First-principles data

Q: What does MACE-MPA-0 (machine-learned potential) give for Pb2HfTiO6 (P4/mmm)?
A: The elastic constant C44 is 79.88 GPa.

When AgZn (Pm-3m) is measured, the C44 is 54.8 GPa (ultrasonic pulse-echo data of Matsuo 1980).
Task: estimate the r2SCAN result for beta′-AgZn (Pm-3m).
Answer: elastic constant C44 62.43 GPa and Poisson's ratio (Hill average) 0.395

Q: What does PET-MAD-S 1.6+D3(BJ) (machine-learned potential) give for NaBiF4 (R-3m)?
A: The elastic constant C44 is 21.69 GPa, the Poisson's ratio (Hill average) is 0.294, the longitudinal speed of sound in a polycrystal is 3.753 km/s, the transverse speed of sound in a polycrystal is 2.029 km/s and the elastic Debye temperature is 275.2 K.

Q: What does MEAM (force field) give for Fe2Co3Ni3 (P-4m2)?
A: The elastic constant C44 is 100.2 GPa.